Calculated properties

DFT-PBEsol run on CuFeSe2 (copper iron selenide) (P3m1), +1.5% isotropic strain within the (0001) plane finished: density of states within about 0.2 eV of the Fermi level = 1.067 states/eV per atom, mean Fermi velocity = 1.829 10⁵ m/s, spin polarisation near the Fermi level = -39.42 %, largest spin moment on one atom = 3.105 μB
DFT (r2SCAN) run on Mg2ZnO3 (P-3m1), -0.8% [0001] uniaxial strain finished: hole mass (harmonic mean over directions) = 1.115 m_e, energy relative to the unstrained cell = 0.616 meV/atom, uniaxial stress, positive in tension = -2.563 GPa
DFT-PBE run on K2NaCl3 (P-3m1), +2.4% isotropic strain within the (0001) plane finished: lattice constant a = 4.433 Å, lattice constant c = 10.48 Å, density = 1.933 g/cm³, mean distance to the nearest neighbour = 3.069 Å, shortest distance from K to its first shell of neighbours = 3.165 Å, longest distance from K to its first shell of neighbours = 3.166 Å
DFT-PBEsol run on HfZrSi2O8 (I-4) finished: volume = 9.7 Å³/atom
MACE-MPA-0 (machine-learned potential) run on SbVSe4, sheet, +1.6% uniaxial strain in its plane, at right angles to a shortest lattice vector, other dimensions held finished: energy relative to the unstrained cell = 1.516 meV/atom, uniaxial stress, positive in tension = 0.730 N/m
CHGNet 0.3.0 (machine-learned potential) run on La2FeAlO6 (R-3) finished: volume = 11.8 Å³/atom
SCAN run on chalcopyrite magnesium silicon phosphide, -0.8% [001] uniaxial strain finished: volume = 20.6 Å³/atom; vs experiment: unstrained MgSiP2 (I-42d): volume 20.65 Å³/atom (diffraction)
optB88-vdW run on ZrNbSi2 (Pmmm) finished: density of states within about 0.2 eV of the Fermi level = 0.555 states/eV per atom, mean Fermi velocity = 5.206 10⁵ m/s
DFT (r2SCAN) run on MnZnO3 (R32), +3% equibiaxial strain in (0001), other strain components zero finished: largest spin moment on one atom = 2.490 μB
DFT-PBEsol run on In2GaAlN4 (Pm) finished: lattice constant a = 5.466 Å, lattice constant b = 3.328 Å, lattice constant c = 5.763 Å, density = 6.057 g/cm³, mean distance to the nearest neighbour = 1.964 Å, β of the conventional cell = 90.04 °
r²SCAN+rVV10 run on TiTaRuCo5 (Pmm2) (remark: doubtful: it includes the strain energy of another functional's geometry) finished: energy of formation = -0.09 eV/atom
PET-MAD-S 1.6 (machine-learned potential) run on L10 TiGa, +1.2% isotropic strain within the (001) plane (remark: without LO-TO splitting) finished: top optical phonon = 268 cm-1
DFT-PBEsol run on ordered Hf0.625Zr0.375N (Cm), ε = -3% along [010], all other strain components zero finished: calculated band gap = 0.00 eV
DFT (LDA) run on AlB2N2P (Cm) (remark: without LO-TO splitting) finished: top optical phonon = 1405 cm-1
PET-OMat-S (machine-learned potential) run on WO3 (tungsten trioxide) (Pm-3m) finished: lowest optical phonon at the zone centre (negative if imaginary) = 87.13 cm⁻¹
DFT (r2SCAN) run on Ni3Zn5O8 (P3m1) finished: net moment = 0.38 μB/atom
DFT (r2SCAN) run on Zn2SeTe (R3m), +3% uniaxial strain along [0001] finished: lattice constant a = 4.141 Å, lattice constant c = 21.01 Å, density = 5.388 g/cm³, mean distance to the nearest neighbour = 2.523 Å, shortest distance from Se to its first shell of neighbours = 2.483 Å, longest distance from Se to its first shell of neighbours = 2.522 Å
rev-vdW-DF2 run on Ge4SSe2Te (Pm), +2% isotropic strain within the (001) plane finished: volume = 25.0 Å³/atom
revPBE run on Ag3In3GaSb (Pm) (remark: doubtful: it includes the strain energy of another functional's geometry) finished: energy of formation = 0.05 eV/atom
DFT-PBEsol run on Rh2O3(II)-type gallium oxide, -1.2% isotropic strain within the (001) plane finished: longest distance from Ga to its first shell of neighbours = 2.105 Å, strain normal to the (001) plane = 0.946 %
DFT-PBE run on WVSeTe3 (P3m1), on the lattice of WMoSeTe3 finished: net moment = 0.14 μB/atom
DFT-PBE run on GeHf2O6 (C222), -1% isotropic strain within the (100) plane finished: volume = 22.4 Å³/atom
DFT-PBEsol run on ordered SnS1.75Se0.25 (R3m) finished: energy of formation = -0.42 eV/atom
BLYP run on beta-germanium nitride (P6_3/m) (remark: doubtful) finished: hole mass (harmonic mean over directions) = 7.779 m_e
MACE-MPA-0 (machine-learned potential) run on TiNiAl2 (I4/mmm) finished: lowest optical phonon at the zone centre (negative if imaginary) = 151.0 cm⁻¹
DFT-PBE run on TiTa3NbC5 (Imm2), +0.75% [001] uniaxial strain finished: density of states within about 0.2 eV of the Fermi level = 0.314 states/eV per atom, energy relative to the unstrained cell = 0.906 meV/atom, uniaxial stress, positive in tension = 3.599 GPa
DFT-PBEsol run on Rb3As5O9 (P31m), on the lattice of Cs3As5O9 (remark: doubtful) finished: hole mass (harmonic mean over directions) = 1.954 m_e
r²SCAN+rVV10 run on Pb2ZrTiO6 (PZT 50/50) (P4mm), -2.4% isotropic strain within the (001) plane (remark: without LO-TO splitting) finished: top optical phonon = 818 cm-1
DFT-PBE run on 6H-zinc sulfide, -3% isotropic strain within the (0001) plane finished: lattice constant a = 3.730 Å, lattice constant c = 19.22 Å, density = 4.193 g/cm³, mean distance to the nearest neighbour = 2.319 Å, shortest distance from Zn to its first shell of neighbours = 2.318 Å, longest distance from Zn to its first shell of neighbours = 2.345 Å; vs experiment: unstrained ZnS (6H, P63mc): a = 3.82, c = 18.71 Å, density 4.099 g/cm³
MACE-MPA-0 (machine-learned potential) run on Mg2SiGeO6 (R3) finished: volume = 9.5 Å³/atom
DFT-PBEsol run on fluorite ruthenium dioxide, P = 3 GPa finished: density = 8.200 g/cm³, mean distance to the nearest neighbour = 2.061 Å, shortest distance from Ru to another atom = 2.061 Å; vs experiment: RuO2 (P42/mnm) at ambient pressure: density 7 g/cm³
DFT-PBE run on HfMo2CN2 (P3m1), P = 2 GPa finished: density of states within about 0.4 eV of the Fermi level = 0.478 states/eV per atom